First-principles data

r²SCAN+rVV10 predicts that C9H10AgNO2 (space group P21, no. 4) has an atomic volume of 9 Å³ per atom. In the lab, it shows a volume of 9.79 Å³/atom (292 K, diffraction). r2SCAN gives CuAl2S4 (space group I-42m, no. 121) a calculated energy gap for the semiconducting spin direction of 3.27 eV.